Computed values

crystal; space group; expt.; method; volume per atom [Å³ per atom]
Y₂HfO₅; Cmcm; -; SevenNet-0 (machine-learned potential); 15.8
NaAgBi₂O₆; R3; -; PW91; 15.4
SnGeCSi₂; Cm; -; MACE-MPA-0 (machine-learned potential); 18.4
InGaAl2N4; I-4; -; r²SCAN+D3(BJ)-ATM; 11.7
chalcopyrite BeSnAs₂; I4̄2d; -; PET-MAD-S 1.6 (machine-learned potential); 22.3
PbSnS₂; Pmm2; -; LDA; 24.2
ε-InSe; -; -; PET-OMat-S+D3(BJ) (machine-learned potential); 29.3
AlGa₂Nb₃N₈; Pm; -; LDA; 13.9
cubic perovskite SrZrO₃; -; SrZrO3 (Pnma): volume = 13.79 Å³/atom (diffraction); PBE; 14.6
La2Sb; I4/mmm; volume = 32.32 Å³/atom (diffraction); PBEsol; 31.5
ScHf₄N₅; I4/m; -; PBE; 11.6
Ti2V2Mn2FeCo; P4mm; -; SevenNet-0 (machine-learned potential); 12.4
HfTa₂Si₉C₁₂; P31m; -; GFN1-xTB (tight binding); 12.2
Zn₃SSeTe; P3m1; -; PBE; 24.3
CuPt-ordered Ga₂PAs; R3m; -; PBEsol; 21.3
ZnCdP₂O₆; R3; -; PBE+D3(BJ); 15.0
Li₂TaNbO₆; C2; -; BLYP; 13.1
CuPt-ordered InGaAs2; R3m; -; PBE; 26.7
Ni₂TiSnO₆; R3; -; PBEsol; 10.4
Hg₄ZnTe₅; P1; -; PET-OMAD-S (machine-learned potential); 33.2
SnGeTe₂; Cm; -; PBEsol; 28.5
InGa3SbP3; R3m; -; r²SCAN; 23.6
hexagonal ZnTe; P6₃mc; volume = 27.59 Å³/atom (diffraction); PBEsol; 27.9
1T-SnSSe; -; -; PET-OMat-S+D3(BJ) (machine-learned potential); 24.2